Calculated properties

1. tetragonal InBi in P4_2/mnm: PET-OMat-S (machine-learned potential) volume per atom 43 Å^3/atom [measured: InBi (P4/nmm): volume = 29.88 Å³/atom (diffraction)]
2. triclinic HfZr2Fe4Co5 in P1: PET-OMat-S (machine-learned potential) volume per atom 14 Å^3/atom